hexagonal neodymium oxide was studied in HSE06 hybrid DFT, where its volume equals 15 Å³/atom. Measurements on Nd2O3 (P321) find a volume of 15.35 Å³/atom (diffraction).

Within r2SCAN+U, Y₂FeGaO₆ (P2₁/c, #14) is found to have a volume of 11 Å³/atom.

Within r2SCAN+rVV10, Y₄BSe₃ (R3̄m, #166) is found to have a volume of 23 Å³/atom.

Gd₄Mo₄O₁₁ (Pbam, #55) was studied in r2SCAN meta-GGA, where its volume equals 13 Å³/atom. In experiments on Gd4Mo4O11 (Pbam), the volume is 12.93 Å³/atom (293 K, diffraction).

YCu₄Si₂ (Cmmm, #65) was studied in r2SCAN meta-GGA, where its volume equals 14 Å³/atom.

Within r2SCAN+U, LiNiRhF6 (P42nm) is found to have a volume of 11 Å³/atom.

Within HSE06 hybrid DFT, Ca₃Sn₂N₂ (I4/mmm, #139) is found to have a volume of 20 Å³/atom.

Within r2SCAN meta-GGA, BaAu₁₀Pb (I4₁/amd, #141) is found to have a volume of 21 Å³/atom.